Calculated properties

formula & space group & system & method & result & experiment \\
\hline
C4H5NO3 & P2_12_12_1 & - & HSE06+D3 & length of lattice vector a 5.459 angstrom; cell length b 7.246 angstrom; lattice parameter c 12.16 angstrom; theoretical density 1.589 g cm⁻³; mean NN distance 1.135 angstrom; minimum distance from H to its nearest neighbors 1.002 angstrom & a = 7.276, b = 7.67, c = 8.947 Å (295 K, diffraction, on the paper's own axes) \\
Sr3SiO & Imma & +1% biaxial strain in the (100) plane & HSE06 & length of lattice vector a 7.077 angstrom; cell length b 10.18 angstrom; lattice parameter c 7.218 angstrom; theoretical density 3.920 g cm⁻³; mean NN distance 2.683 angstrom; minimum distance from Si to its nearest neighbors 3.183 angstrom & - \\